Calculations on SnSi₅C₄Ge₂ [P3m1] with GGA-PBE yield an a of 3.409 Å, a c-axis length of 17.41 Å, a density of 4.286 g/cm³, a mean nearest-neighbor separation of 1.991 Å, a distance from tin to the closest atom in its first coordination shell of 2.135 Å and a distance from Sn to its farthest first-shell neighbor of 2.135 Å. With r²SCAN, we obtain for Pt₂Pd₃Ge₂Sn₃ [P3m1] (at 4 GPa) an a of 4.042 Å, a c-axis length of 13.70 Å, a density of 10.37 g/cm³, a mean nearest-neighbor separation of 2.589 Å, a distance from palladium to the closest atom in its first coordination shell of 2.488 Å and a distance from Pd to its farthest first-shell neighbor of 2.858 Å. Calculations on CsMo2N6 [Fd-3m] (at 7.5 GPa) with GGA-PBE yield an a of 10.41 Å, a density of 4.809 g/cm³, a mean nearest-neighbor separation of 2.093 Å and an average Mo-site bond length (6 nearest neighbors) of 1.946 Å. Calculations on W₃NbS₄Te₄ [P3m1] (+1.2% (0001) biaxial strain) with r²SCAN+D3(BJ) yield an a of 3.423 Å, a c-axis length of 26.10 Å, a density of 8.043 g/cm³, a mean nearest-neighbor separation of 2.544 Å, a distance from tungsten to the closest atom in its first coordination shell of 2.444 Å and a distance from W to its farthest first-shell neighbor of 2.722 Å. With LDA, we obtain for Ag₂PbGeO₄ [P3̄m1] (at 6 GPa) an a of 3.156 Å, a c-axis length of 12.73 Å, a density of 8.461 g/cm³, a mean nearest-neighbor separation of 2.044 Å, a distance from germanium to the closest atom in its first coordination shell of 2.050 Å and a distance from Ge to its farthest first-shell neighbor of 2.050 Å. Calculations on WReO₆ (tungsten rhenium oxide) [P4/mmm] (+1.5% (001) biaxial strain) with GGA-PBE yield an a of 5.454 Å, a c-axis length of 3.790 Å, a density of 6.863 g/cm³, a mean nearest-neighbor separation of 1.901 Å, a distance from tungsten to the closest atom in its first coordination shell of 1.895 Å and a distance from W to its farthest first-shell neighbor of 1.951 Å. With GGA-PBE, we obtain for ordered W₀.₅Mo₀.₅O₃ [Pmm2] (-1.2% (001) biaxial strain) an a of 3.745 Å, a unit cell dimension b of 7.444 Å, a c-axis length of 4.109 Å, a density of 5.447 g/cm³, a mean nearest-neighbor separation of 1.813 Å and a distance from tungsten to the closest atom in its first coordination shell of 1.754 Å. Calculations on GaBNSb [P3m1] with GGA-PBEsol yield an a of 3.446 Å, a c-axis length of 5.833 Å, a density of 5.986 g/cm³ and a mean nearest-neighbor separation of 1.856 Å. With GGA-PBEsol, we obtain for BaLiTeF [P4/nmm] an a of 4.467 Å, a c-axis length of 9.616 Å, a density of 5.035 g/cm³, a mean nearest-neighbor separation of 2.711 Å, a distance from barium to the closest atom in its first coordination shell of 2.649 Å and a distance from Ba to its farthest first-shell neighbor of 2.649 Å. With GGA-PBE, we obtain for Ag3In3Sb2 [Pmm2] (at 4 GPa) an a of 4.403 Å, a unit cell dimension b of 6.041 Å, a c-axis length of 6.818 Å, a density of 8.347 g/cm³ and a mean nearest-neighbor separation of 2.923 Å. Calculations on 3R-CaSi₂ [R3̄m] (+1.2% (0001) biaxial strain) with GGA-PBEsol yield an a of 3.855 Å, a c-axis length of 15.59 Å, a density of 2.389 g/cm³, a mean nearest-neighbor separation of 2.641 Å, a distance from silicon to the closest atom in its first coordination shell of 2.426 Å and a distance from Si to its farthest first-shell neighbor of 2.426 Å. As measured, unstrained CaSi2 (3-layer polytype, R-3m) has a = 3.825, c = 15.882 Å (powder X-ray diffraction). As measured, unstrained CaSi2 (C12, R-3m) has a density of 2.5 g/cm³. Calculations on NiBi₂ intermetallic [C2/m] (-2.4% (001) biaxial strain) with GGA-PBE yield an a of 12.75 Å, a unit cell dimension b of 4.006 Å, a c-axis length of 5.669 Å, a density of 11.11 g/cm³, a mean nearest-neighbor separation of 2.683 Å and a distance from nickel to the closest atom in its first coordination shell of 2.605 Å. Calculations on Ga₆N₃P₂As [P3m1] (-1.2% (0001) biaxial strain) with r²SCAN yield an a of 3.501 Å, a c-axis length of 17.71 Å, a density of 5.277 g/cm³, a mean nearest-neighbor separation of 2.081 Å, a distance from arsenic to the closest atom in its first coordination shell of 2.323 Å and a distance from As to its farthest first-shell neighbor of 2.458 Å. Calculations on Cd₃Se₂Te [Cmc2₁] with GGA-PBEsol yield an a of 13.19 Å, a unit cell dimension b of 7.605 Å, a c-axis length of 7.184 Å, a density of 5.742 g/cm³, a mean nearest-neighbor separation of 2.665 Å and a distance from tellurium to the closest atom in its first coordination shell of 2.801 Å. Calculations on trigonal Rb₂GeF₆ with GGA-PBE yield an a of 5.961 Å, a c-axis length of 4.956 Å, a density of 3.893 g/cm³ and a mean nearest-neighbor separation of 2.103 Å. Experiment gives Rb2GeF6 (P-3m1) a = 5.82, c = 4.79 Å (X-ray diffraction). With GGA-PBEsol, we obtain for Cs2InSbBr6 [Fm-3m] (-3% biaxial strain in the (111) plane) an a of 11.48 Å, a density of 4.327 g/cm³, a mean nearest-neighbor separation of 3.029 Å, a distance from indium to the closest atom in its first coordination shell of 2.953 Å, a distance from In to its farthest first-shell neighbor of 2.953 Å and a strain perpendicular to the (111) plane of 5.201 %. Calculations on Be₁₂V intermetallic [I4/mmm] (-0.5% (001) biaxial strain) with GGA-PBEsol yield an a of 7.183 Å, a c-axis length of 4.154 Å, a density of 2.466 g/cm³, a mean nearest-neighbor separation of 2.144 Å, a distance from vanadium to the closest atom in its first coordination shell of 2.505 Å and a distance from V to its farthest first-shell neighbor of 2.744 Å. When unstrained Be12V (I4/mmm) is measured, the density is 2.39 g/cm³ (298 K). When unstrained Be12V (I4/mmm) is measured, a = 7.251, c = 4.186 Å (X-ray diffraction). Calculations on Cu6ZnBi [Pmm2] with r²SCAN yield an a of 4.209 Å, a unit cell dimension b of 5.743 Å, a c-axis length of 4.605 Å, a density of 9.782 g/cm³, a mean nearest-neighbor separation of 2.543 Å and a distance from copper to the closest atom in its first coordination shell of 2.448 Å. With GGA-PBE, we obtain for ordered AlP₀.₅As₀.₅ [R3m] an a of 3.971 Å, a c-axis length of 19.46 Å, a density of 2.995 g/cm³, a mean nearest-neighbor separation of 2.410 Å, a distance from aluminum to the closest atom in its first coordination shell of 2.386 Å and a distance from Al to its farthest first-shell neighbor of 2.478 Å. With GGA-PBEsol, we obtain for Cd₃ZnSSe₃ [Cm] (+2% (001) biaxial strain) an a of 15.82 Å, a unit cell dimension b of 4.234 Å, a c-axis length of 7.153 Å, a density of 5.319 g/cm³, a mean nearest-neighbor separation of 2.522 Å and a distance from zinc to the closest atom in its first coordination shell of 2.454 Å. With PBE+U, we obtain for CsScMn₂F₁₀ (cesium scandium manganese fluoride) [Pmma] an a of 7.807 Å, a unit cell dimension b of 7.450 Å and a c-axis length of 6.984 Å. Calculations on Fe₃PtPdNi intermetallic [Pmm2] with GGA-PBE yield an a of 2.671 Å, a unit cell dimension b of 3.695 Å, a c-axis length of 7.972 Å, a density of 11.14 g/cm³ and a mean nearest-neighbor separation of 2.548 Å. With GGA-PBEsol, we obtain for Cr₂WMoN₄ (chromium tungsten molybdenum nitride) [Pmm2] (+0.75% (001) biaxial strain) an a of 2.818 Å, a unit cell dimension b of 5.462 Å, a c-axis length of 4.761 Å, a density of 9.966 g/cm³, a mean nearest-neighbor separation of 2.068 Å and a distance from nitrogen to the closest atom in its first coordination shell of 2.052 Å. With GGA-PBE, we obtain for Pb₂HfTiO₆ (lead hafnium titanium oxide) [P4/mmm] (at 2.5 GPa) an a of 4.068 Å, a c-axis length of 8.044 Å, a density of 9.190 g/cm³, a mean nearest-neighbor separation of 2.150 Å, a distance from oxygen to the closest atom in its first coordination shell of 1.919 Å and a distance from O to its farthest first-shell neighbor of 2.103 Å.